Simulation summary

Crystal, Symmetry, Case, Theory, Result, lab value
magnesium mercury silicide (Mg4Hg2Si), P4/mmm, -, r2SCAN, width of the energy window where the principal components of Re ε differ in sign 0.47 eV; CIELAB chroma C*ab 7; lightness L* 81; a* (CIE 1976 L*a*b*) 1; color coordinate b* -7; minimum plasma frequency over polarization directions 2.69 eV, -
bismuth cobalt rhodium telluride (Bi4CoRh3Te4), R3, "temperature: 600, bands: hse06, carriers: holes, doping: 19", phonons at Γ and the response to a field (r2SCAN+rVV10), ε_static as supplied to AMSET 43.2; effective polar optical phonon energy 21 meV, -
lithium lutetium fluoride (LiLuF4), P4/nbm, -, "r2SCAN, of the electrons alone, at long wavelengths", birefringence magnitude 0.070; refractive index (RI) 1.515, "LiLuF4 (scheelite, I41/a): refractive index 1.468 (at 632.8 nm, in the basal plane, 300 K)"
actinium aluminum sulfide (AcAlS3), Pnma, -, HSE06, calculated minimum direct band gap 1.68 eV, -
copper beryllium aluminum oxide (CuBe2AlO4), P-3m1, -, r2SCAN, incompressibility 206 GPa, -
L12 TiAl3 (111), Pm-3m, -, r2SCAN, work function 4.4 eV, -
ordered CdGe0.5Si0.5AsP, P1, "start: r²SCAN, carriers: holes", "G0W0 from r2SCAN, with spin-orbit coupling where it matters, at 300 K", "m*_DOS (holes, G0W0) 0.35 m0", -
K3Na4Mn12Ga4As12Te4 (01-12), P-3m1, -, r2SCAN, surface energy per unit area 0.5 J/m2, -
ZnBeTeSe, R3m, -, HSE06, calculated band gap Eg 2.5 eV, -
Cu3HgZn2GaSiTe8, P2, -, r2SCAN, phonon thermal conductivity along the c axis at 300 K from r2SCAN Boltzmann transport calculations 2.78 W/(m K), -
calcium nickel copper phosphide (CaNiCuP2), I-4m2, -, PBEsol, resistivity of a square wire of width 8 nm at 300 K 30.6 μΩ cm, -
Nb8W6O7, P4/mmm, -, "Meep, on r2SCAN", dense L/S contrast of the mask 93.2 %; mask-induced best-focus difference between two pitches 7.9 nm, -
Ti-V-W compound TiV2W, Fm-3m, -, r2SCAN, mass per unit volume 9.23 g/cm³; energy relative to competing phases 24 meV per atom; E_coh 5.52 eV/atom; total DOS at the Fermi energy 0.93 per eV per atom, -
cesium potassium antimonide (Cs2KSb), P63/mmc, -, HSE06+D3, calculated minimum direct band gap 1.10 eV; mass per unit volume 3.80 g/cm³; energy relative to competing phases 30 meV per atom, -
AlTiBO5, P21/c, -, "r2SCAN+U, harmonic", "r2SCAN+U frequency of the lowest zone-center optical mode (imaginary reported as negative) 152 cm⁻¹; max. phonon frequency at q = 0 (r2SCAN+U, without NAC) 1088 cm⁻¹; wavenumber of the softest cell-doubling mode from r²SCAN+U (negative when imaginary) 90 cm⁻¹; imaginary soft-mode frequency from r2SCAN with a Hubbard U correction (most negative value, 0 if none) 0 cm⁻¹; r2SCAN+U wavenumber of the highest phonon mode 1175 cm⁻¹; average vibrational frequency from r2SCAN with a Hubbard U correction 527 cm⁻¹", -
cobalt beryllium boride (Co3Be4B2), P-62m, -, r2SCAN, cell volume per atom 8 Å3/atom, -
hafnium beryllium germanide (HfBeGe), P63/mmc, (10-11) surface, r2SCAN, work function 3.8 eV, -
MgTe9, C2, -, r2SCAN+rVV10, shear modulus μ 14 GPa; modulus of elasticity 36 GPa, -
V3Cr3Ge2, Ia-3d, -, r2SCAN, ΔEf -0.2 eV/atom, -
ZnAlON, R3m, -, evGW0, calculated band gap Eg 4.6 eV, -
AlBO3, Pbca, non-spin-polarized, r2SCAN, ΔEf -2.9 eV/atom, -
protactinium boride (PaB12), P63/mmc, -, r2SCAN, shear modulus μ 133 GPa; modulus of elasticity 336 GPa, -
copper cadmium titanium sulfide (Cu2CdTiS4), Pc, -, r2SCAN, shear modulus μ 21 GPa; modulus of elasticity 57 GPa, -
delafossite CuScO2, R-3m, -, HSE06, calculated band gap Eg 3.6 eV, "optical gap 3.88 eV (3-layer polytype, powder, UV-vis absorption spectra)"
rubidium protactinium oxide (RbPaO3), Pm-3m, temperature: 300, "Boltzmann equation in PET-MAD, on a structure that the potential relaxed and DFT didn't", "relative coherence contribution to the lattice thermal conductivity at 300 K (BTE, machine-learned potential) 8.52 %; four-phonon scattering fraction for heat-carrying phonons at 300 K (BTE, MLIP) 21.4 %; phonon mean free path at 50% cumulative lattice thermal conductivity at 300 K (BTE, machine-learning potential) 7.7 nm; κ_lat (a axis, 300 K, MLIP-BTE) 4.00 W/(m K); lattice contribution to the thermal conductivity along b at 300 K (Boltzmann transport, ML interatomic potential) 4.00 W/(m K); c-axis κ_lat at 300 K from Boltzmann transport with a machine-learned force field 4.00 W/(m K)", -
lithium ruthenium hydride (Li4RuH6), R-3c, -, r2SCAN+rVV10, shear modulus μ 29 GPa; modulus of elasticity 69 GPa, -
lithium scandium zirconium selenide (Li2ScZr4Se8), C2/m, -, r2SCAN, "plasma frequency anisotropy ωp,mid/ωp,max along the principal axes 0.98; solar absorptivity of a planar surface 61 %; luminous transmittance in daylight (200 nm film) 3 %; localized surface plasmon resonance quality factor −ε1/ε2 at 555 nm 0.00; 555 nm reflectivity 20 %; absolute reflectance anisotropy between polarizations at 555 nm 6 points", -
lutetium beryllium oxide (Lu2BeO4), Pnma, -, r2SCAN, mass per unit volume 8.14 g/cm³; energy relative to competing phases 42 meV per atom; E_coh 6.97 eV/atom, -
BN, R-3m, -, rev-vdW-DF2, ΔEf -1.3 eV/atom, BN (phase not stated): formation enthalpy -254.4 kJ/mol (298 K)
cubic GaP, -, -, Boltzmann equation in the hybrid HSE06, "wave-like tunneling fraction of κL at 300 K from the Boltzmann transport equation with HSE06 0.00 %; κph anisotropy ratio (max/min, 300 K, HSE06-BTE) 1.00; phonon thermal conductivity κph in the direction where it is lowest, from the Boltzmann equation with HSE06 at 300 K 106.38 W/(m K); mean relative phonon linewidth at 300 K (BTE, HSE06) 0.60 %; directionally averaged HSE06 κL at 300 K 106.0 W/(m K)", "thermal conductivity 110 W/(m K) (298 K, undoped)"
SrPb(BO3)2, R-3, -, r2SCAN+rVV10, net spin moment 0.0 μB/atom, -
PbAs2Te4, C2/m, -, HSE06, calculated minimum direct band gap 1.13 eV, -